Crystal; Space group; Case; Functional; Remark; Result; lab value
Bi1 Ge2 Sb1 Se5; -; 2D slab; r²SCAN+rVV10; doubtful; E_vac − E_CBM 4.63 eV; -
GdPtBi; F-43m; -; RPBE; -; magnetic moment 2.34 μB per atom; saturation moment per atom 2.167 μB (single crystal, in a saturating field, 1.4 K, high-field magnetisation)
GeO2; I41/amd; -; rigid-ion Morse (force field); -; average volume per atom 10.2 Å³/atom; GeO2 (P42/mnm): volume 9.20 Å³/atom (diffraction)
In2Ga2P2SbAs; Pmm2; 3 + 3 superlattice; MACE-MPA-0 (machine-learned potential); -; average volume per atom 26.5 Å³/atom; -
Li2SrNb2O7; I4/mmm; -; revPBE; -; me* 0.41 mₑ; -
Li1 Na1 Sb2 Se4; No. 25; m/n superlattice, m = 1, n = 1; DFT-PBE; -; average volume per atom 25.4 Å³/atom; -
ordered In0.5Ga0.5S; -; 2D slab, two monolayers stacked with a 180° twist, sulfur over hollow sites; HSE06@PBE; -; calculated minimum vertical band gap 2.240 eV; -
K2TeCl6 (potassium hexachlorotellurate); No. 225; -; DFT (r2SCAN); -; me* 0.55 mₑ; -
ZrS2 (zirconium disulfide); -; 2D slab, 2L, θ = 180°, S atop S; PBE+D3(BJ); -; ionisation energy 6.39 eV; -
TaNb3C2N2; Pmm2; 2 + 2 superlattice; DFT-PBE; -; D(E) averaged from about 0.4 eV below to about 0.4 eV above EF 0.400 states/eV per atom; -
Ag1 Au1; No. 123; m/n superlattice, m = 3, n = 3; DFT-PBEsol; -; average volume per atom 16.8 Å³/atom; -
Al1 Ga1 S3; No. 9; -; PET-OMat-S (machine-learned potential); -; "polycrystalline shear modulus in the Voigt-Reuss-Hill approximation 22.39 GPa; Hill-averaged Young's modulus 53.04 GPa; highest phonon frequency at q = 0 for the cell used in the calculation 483.1 cm^-1; Voigt-Reuss-Hill Poisson ratio ν_VRH 0.185; longitudinal acoustic velocity (polycrystalline average) 4.526 km/s; transverse elastic wave velocity in the polycrystal 2.815 km/s"; -
Al1 Ga1 N4 Sc2; No. 123; m/n superlattice, m = 1, n = 1; SevenNet-0 (machine-learned potential); -; average volume per atom 10.4 Å³/atom; -
NbWSe2S2; P3m1; 2 + 2 superlattice; PBE+D3(BJ); -; "ρ 7.176 g/cm^3; average nearest-neighbour interatomic distance 2.478 angstrom; lattice parameter a 3.287 angstrom; unit-cell edge length c 12.34 angstrom; average distance from Se to its 3 nearest neighbors 2.565 angstrom; average distance from S to its 3 nearest neighbors 2.435 angstrom"; -
Nb1 P4 Re2 W1; No. 25; m/n superlattice, m = 1, n = 1; PET-OMAD-S (machine-learned potential); -; "polycrystalline shear modulus in the Voigt-Reuss-Hill approximation 87.60 GPa; Hill-averaged Young's modulus 232.4 GPa"; -
Fe1 Si2 W1; No. 38; -; DFT-PBEsol; -; "ρ 9.444 g/cm^3; average nearest-neighbour interatomic distance 2.393 angstrom; lattice parameter a 3.883 angstrom; lattice parameter b 3.109 angstrom; unit-cell edge length c 8.618 angstrom; average distance from Fe to its 7 nearest neighbors 2.481 angstrom"; -
anatase-type SnO2; I41/amd; -; DFT-PBEsol; -; average volume per atom 13.8 Å³/atom; SnO2 (P42/mnm): volume 11.92 Å³/atom (diffraction)
Li2 Nb1 O7 Sr1 Ta1; No. 123; m/n superlattice, m = 2, n = 2; DFT-PBE; -; hole effective mass mh* harmonically averaged over directions 1.812 mₑ; -
Al2 In4 N1 P1 Sb4; No. 115; m/n superlattice, m = 2, n = 2; DFT (LDA); -; formation energy from the elements -0.03 eV atom⁻¹; -
Mn2Fe2CoNi; P4mm; 2 + 2 superlattice; DFT-PBEsol; -; magnetic moment 2.00 μB per atom; -
SnS2; -; sheet, two layers, turned 180°, S over S; r²SCAN+rVV10; -; E_vac − E_CBM 5.33 eV; -
Ga1 In2 Se4; -; 2D slab, 2L, parallel, top-layer Se over bottom-layer In; PBE+D3(BJ); -; "lattice parameter a 4.081 angstrom; average nearest-neighbour interatomic distance 2.584 angstrom; geometric thickness (center to center of the outermost atoms) 23.60 angstrom; spacing d between monolayer centers in the bilayer 13.29 angstrom"; -
TiGeSi; F222; -; DFT-PBE; -; average volume per atom 15.2 Å³/atom; -
2H-gallium antimonide; -; -; WC; doubtful: the gap is so narrow that the bands may be crossed or inverted; calculated electronic band gap 0.02 eV; GaSb (P63mc): band gap 0.84 eV (nanostructure, monochromated valence EELS onset)